## VWCr<sub>2</sub> [Fm-3m]
r2SCAN+rVV10 results
remark: doubtful: it includes the strain energy of another functional's geometry
enthalpy of formation: 0.06 eV atom⁻¹

## Cd<sub>5</sub>ZnO<sub>6</sub> [C2/m], Bi<sub>Cd</sub> (site 2 of 3), Bi doping level: 20%
DFT-r2SCAN results
lattice constant a: 5.833 angstrom
b-axis lattice constant: 10.15 angstrom
c-axis lattice parameter: 5.764 angstrom
mean dopant–neighbour distance over the 6 closest atoms: 2.444 angstrom
relative change in volume per atom: 7.621 %

## La<sub>2</sub>Cu<sub>3</sub>Ga<sub>6</sub> [P31m], neutral V<sub>Ga</sub> (3-fold site), 33-atom host supercell
DFT-r2SCAN results
average DOS within approximately ±0.4 eV of the Fermi level: 0.486 states/eV per atom

## In<sub>5</sub>AlP<sub>4</sub>As<sub>2</sub> [Pm], neutral P<sub>As</sub> (next to 2 Al and 2 In), 24-atom cell, μ<sub>i</sub> = μ<sub>i</sub>(pure element)
PET-OMat-S (machine-learned potential) results
formation enthalpy: -0.08 eV

## Mg6GaAl [P4/mmm]
r2SCAN+D3(BJ) results
remark: doubtful
average DOS within approximately ±0.4 eV of the Fermi level: 0.344 states/eV per atom

## Sc2FeIn [P4/mmm], (110) surface, 6.7 Å film
DFT (LDA) results
average DOS within approximately ±0.2 eV of the Fermi level: 1.511 states/eV per atom
spin polarisation of the electronic states near the Fermi level: -32.64 %
maximum spin magnetic moment on a single atom: 2.330 Bohr magnetons

## Cu<sub>2</sub>GeO<sub>3</sub> [Cc]
DFT-PBEsol results
modulus of rigidity (Hill average): 22.59 GPa
VRH-averaged elastic modulus E: 61.54 GPa
ν (Hill average): 0.362
speed of sound (longitudinal, polycrystalline): 4.319 km/s
polycrystalline transverse sound velocity: 2.007 km/s
Debye temperature from elastic constants: 292.1 K

## Ac<sub>2</sub>CoSnO<sub>6</sub> [C2/m], neutral Co<sub>Ac</sub>, 30-atom cell, μ<sub>i</sub> = μ<sub>i</sub>(pure element)
DFT-HSE06 results
remark: not the ground state; doubtful: it includes the strain energy of another functional's geometry
formation enthalpy: 7.47 eV

## BaYb<sub>2</sub>NiO<sub>5</sub>, (100)-oriented film, thickness ~7 Å, Mn replacing the outermost Ni atoms
PBEsol+SOC results
remark: doubtful; 4f moments left out
average DOS within approximately ±0.2 eV of the Fermi level: 0.418 states/eV per atom
maximum spin magnetic moment on a single atom: 3.275 Bohr magnetons
largest magnitude of the atomic orbital moment μ<sub>L</sub>: 0.044 Bohr magnetons

## RbBS<sub>3</sub>(001) [P2<sub>1</sub>/c], 11.2 Å thick film
DFT (LDA) results
E<sub>vac</sub> − E<sub>VBM</sub>: 4.92 eV

## W3MoS8 [Pm], sheet, 1 layer
rev-vdW-DF2 results
calculated E<sub>gap</sub>: 1.81 eV
experiment: Mo0.25W0.75S2 (alloy, P63/mmc): optical gap = 1.9 eV (1 layer, reflectance contrast at room temperature)

## IrCu<sub>3</sub>(11-20) [R-3m], 3.9 Å thick film
DFT-PBEsol results
E<sub>surf</sub>: 2.34 J/m²

## MnRh5Se8 [I-4m2]
PBEsol+DMFT results
maximum long-time d-shell magnetic moment in the paramagnetic phase: 3.778 Bohr magnetons
maximum short-time (τ = 0) d-shell moment: 3.920 Bohr magnetons

## Bi2Si3O9 [P63/m], Re substituting for Si, 1 in 6
DD-RSH-CAM results
remark: doubtful
calculated largest spacing between adjacent energy levels near the Fermi level: 3.977 eV

## Rb<sub>2</sub>ZnGeSe<sub>4</sub> [I-42m], S<sub>Se</sub>, site fraction 1/16
DFT-HSE06 results
lattice constant a: 8.341 angstrom
c-axis lattice parameter: 6.642 angstrom
mean dopant–neighbour distance over the 2 closest atoms: 2.329 angstrom
relative change in volume per atom: -0.630 %

## alpha-Sn
DFT-HSE06 results
average DOS within approximately ±0.4 eV of the Fermi level: 0.030 states/eV per atom